Calculated properties

ZrCuCsSe<sub>3</sub> (Cmcm) was studied in DFT-HSE06, where its calculated least direct gap equals 1.02 eV.
Within DFT-HSE06, monoclinic AlGaO<sub>3</sub> (C2/m) is found to have a calculated least direct gap of 5.22 eV, a calculated band gap with spin-orbit coupling of 5.15 eV, a density of 4.88 g/cm³ and an energy above competing phases of 1 meV/atom. In experiments on AlGaO3 (alloy, R-3c), the band gap is 6.45 eV (film, XPS energy-loss onset).